Calculated properties

[r2SCAN] Ti3ZnAl (space group Cmmm): largest atomic moment = 0.59 μB, magnetisation = 0.00 T, size of the spin polarisation at Fermi level = 0.0 %
[r²SCAN+rVV10] 2H-niobium diselenide (remark: the magnetic order is undecided): largest atomic moment = 0.52 μB, magnetisation = 0.15 T, size of the spin polarisation at Fermi level = 62 %, lead of parallel spins over the best other order = 2 meV per magnetic atom
[r2SCAN] Mn2SbAs (space group P-6m2): largest atomic moment = 3.84 μB, magnetisation = 1.11 T, size of the spin polarisation at Fermi level = 5 %, lead of parallel spins over the best other order = 66 meV per magnetic atom
[r2SCAN] YNi2RhPt2 (space group Cmmm) (remark: the magnetic order is undecided): largest atomic moment = 0.26 μB, magnetisation = 0.00 T, size of the spin polarisation at Fermi level = 0.0 %, lead of parallel spins over the best other order = -1 meV per magnetic atom
[r2SCAN] hexagonal B₂Sc₂Sn (space group P6̄m2) (remark: the magnetic order is undecided): largest atomic moment = 0.08 μB, magnetisation = 0.05 T, size of the spin polarisation at Fermi level = 12 %, lead of parallel spins over the best other order = 0.1 meV per magnetic atom
[r2SCAN] cubic CeN (cerium mononitride) (space group Fm3̄m) (remark: the magnetic order is undecided): largest atomic moment = 0.60 μB, magnetisation = 0.25 T, size of the spin polarisation at Fermi level = 66 %, lead of parallel spins over the best other order = 3 meV per magnetic atom
[r2SCAN] trigonal Cr₂N (dichromium nitride) (space group P3̄1m): largest atomic moment = 2.15 μB, magnetisation = 0.00 T, size of the spin polarisation at Fermi level = 0.0 %, lead of parallel spins over the best other order = -169 meV per magnetic atom
[r2SCAN] LiTiO2 (space group I41/amd): largest atomic moment = 0.29 μB, magnetisation = 0.00 T, size of the spin polarisation at Fermi level = 0.0 %, lead of parallel spins over the best other order = -5 meV per magnetic atom
[r2SCAN] hexagonal C₂TcTi (space group P6₃/mmc) (remark: the magnetic order is undecided): largest atomic moment = 0.29 μB, magnetisation = 0.13 T, size of the spin polarisation at Fermi level = 37 %, lead of parallel spins over the best other order = 3.5 meV per magnetic atom
[r2SCAN] Y5PdTe4 (space group I4/m) (remark: the magnetic order is undecided): largest atomic moment = 0.04 μB, magnetisation = 0.03 T, size of the spin polarisation at Fermi level = 45 %, lead of parallel spins over the best other order = 1 meV per magnetic atom
[r²SCAN+U] CaCrF6 (space group R-3) (remark: the magnetic order is undecided): largest atomic moment = 1.64 μB, magnetisation = 0.20 T, lead of parallel spins over the best other order = 0.0 meV per magnetic atom
[r2SCAN] tetragonal CoP₂Zr (space group P4/nmm) (remark: the magnetic order is undecided): largest atomic moment = 0.82 μB, magnetisation = 0.18 T, size of the spin polarisation at Fermi level = 29 %, lead of parallel spins over the best other order = 2 meV per magnetic atom
[r2SCAN] Li5Ba3Zn4 (space group P3m1): largest atomic moment = 0.16 μB, magnetisation = 0.00 T, size of the spin polarisation at Fermi level = 23 %
[r2SCAN] hexagonal FeB (iron monoboride) (space group P6̄m2) (remark: the magnetic order is undecided): largest atomic moment = 0.15 μB, magnetisation = 0.00 T, size of the spin polarisation at Fermi level = 0.0 %, lead of parallel spins over the best other order = -0.7 meV per magnetic atom; vs experiment: FeB (FeB type, Pnma): saturation moment per atom = 0.56 μB (bulk magnetic measurements); FeB (Pnma): ordered moment = 1.1 μB (for Fe, 4 K, magnetisation)
[r²SCAN+rVV10] tetragonal CrSeBr (chromium selenide bromide) (space group P4₂/mmc): largest atomic moment = 2.91 μB, magnetisation = 0.00 T, lead of parallel spins over the best other order = -3 meV per magnetic atom
[PBEsol] tetragonal RhH (rhodium monohydride) (space group P4₂/mmc) (remark: the magnetic order is undecided): largest atomic moment = 0.27 μB, magnetisation = 0.25 T, size of the spin polarisation at Fermi level = 8 %, lead of parallel spins over the best other order = 2 meV per magnetic atom